First-principles data

At the r2SCAN+rVV10//rev-vdW-DF2 level, β-niobium subnitride (remark: not checked against measurements) shows a formation energy of -1.10 eV/atom. Experimentally, it has a formation enthalpy of -255.6 kJ/mol, or -0.8832 eV/atom (298.15 K, combustion bomb calorimetry).
According to rev-vdW-DF2, platinum(V) fluoride (PtF$_{5}$) in P2$_{1}$/c (remark: not checked against measurements; open d shells are described poorly without a U) has a formation energy of -1.22 eV/atom.
According to optB88-vdW//rev-vdW-DF2, cobalt monoboride (CoB) in Pnma (remark: not checked against measurements) has a formation energy of -0.35 eV/atom.
At the RPBE//rev-vdW-DF2 level, scandium trichloride (ScCl$_{3}$) in R$\bar{3}$ (remark: not checked against measurements; has imaginary modes) shows a formation energy of -2.07 eV/atom. In experiments on ScCl3 (R-3), the formation enthalpy is -225.44 kcal/mol (298 K, solution calorimetry).
According to rev-vdW-DF2, tungsten(VI) oxytetrafluoride (WOF$_{4}$) in I4 (remark: not checked against measurements; has imaginary modes) has a formation energy (from solid W and O₂ gas and F₂ gas) of -2.69 eV/atom.
According to rev-vdW-DF2, Ta$_{3}$B$_{4}$ in Immm (remark: not checked against measurements) has a formation energy of -0.77 eV/atom.
According to r2SCAN+rVV10//rev-vdW-DF2, CoO in R3m (remark: not checked against measurements; has imaginary modes; open d shells are described poorly without a U) has a formation energy of -1.17 eV/atom. Experimentally, CoO (Fm-3m) has a formation enthalpy of -237.9 kJ/mol.
According to r2SCAN+rVV10//rev-vdW-DF2, Zn$_{2}$Sc in P6$_{3}$/mmc (remark: not checked against measurements; counts from a magnetic state of an element, which rev-vdW-DF2 finds nonmagnetic) has a formation energy of -0.40 eV/atom.
According to optB88-vdW//rev-vdW-DF2, Al$_{3}$Cu$_{2}$ in P$\bar{3}$m1 has a formation energy of -0.18 eV/atom.
According to rev-vdW-DF2, nickel monophosphide (NiP) in Pbca (remark: not checked against measurements) has a formation energy (from solid Ni and black phosphorus) of -0.46 eV/atom.
According to optB88-vdW//rev-vdW-DF2, gamma-Ni$_{31}$Si$_{12}$ has a formation energy of -0.42 eV/atom. In experiments on it, the formation enthalpy is -1850 kJ/mol.
At the rev-vdW-DF2 level, ZrZn in Pm-3m (remark: not checked against measurements) shows a formation energy of -0.30 eV/atom.
According to rev-vdW-DF2, C36 NbZn2 in P63/mmc (remark: not checked against measurements) has a formation energy of -0.16 eV/atom.
According to PBEsol on rescaled r2SCAN geometries, platinum dialuminide (PtAl$_{2}$) in Fm$\bar{3}$m has a formation energy of -0.87 eV/atom. As measured, it has a formation enthalpy of -252 kJ/mol (quoted from the de Boer and Pretorius compilations).
At the r2SCAN+rVV10//rev-vdW-DF2 level, alpha-tungsten monoboride in I4$_{1}$/amd (remark: not checked against measurements) shows a formation energy of -0.39 eV/atom. As measured, it has a formation enthalpy of -66.1 kJ/mol (tetragonal, 298 K).
At the r2SCAN+rVV10//rev-vdW-DF2 in VASP level, orthorhombic platinum monosilicide in Pnma shows a formation energy of -0.69 eV/atom. In the lab, it shows a formation enthalpy of -120 kJ/mol (298.15 K).
At the optB88-vdW//rev-vdW-DF2 level, B2 NiAl in Pm-3m shows a formation energy of -0.66 eV/atom. As measured, it has a formation enthalpy of -118 kJ/mol.
At the RPBE//rev-vdW-DF2 level, Ti$_{5}$P$_{3}$ in Pnma (remark: not checked against measurements) shows a formation energy (from solid Ti and black phosphorus) of -1.11 eV/atom.
At the optB88-vdW//rev-vdW-DF2 level, rocksalt zirconium(III) nitride (remark: not checked against measurements) shows a formation energy of -1.94 eV/atom. When it is measured, the formation enthalpy is -365.5 kJ/mol (B1).
According to RPBE//rev-vdW-DF2, cuprous iodide (CuI) in P6$_{3}$mc (remark: not checked against measurements) has a formation energy (from solid Cu and I₂ gas) of -0.15 eV/atom.
According to optB88-vdW//rev-vdW-DF2, Rh3P2 in P-4m2 (remark: not checked against measurements; has imaginary modes) has a formation energy (from solid Rh and black phosphorus) of -0.62 eV/atom.
At the rev-vdW-DF2 level, hexagonal rhodium monoboride (remark: not checked against measurements) shows a formation energy of -0.38 eV/atom.
According to optB88-vdW//rev-vdW-DF2, cubic nickel diphosphide (remark: not checked against measurements) has a formation energy (from solid Ni and black phosphorus) of -0.39 eV/atom.
According to rev-vdW-DF2, γ-Zn$_{11}$Ir$_{2}$ (remark: not checked against measurements) has a formation energy of -0.18 eV/atom.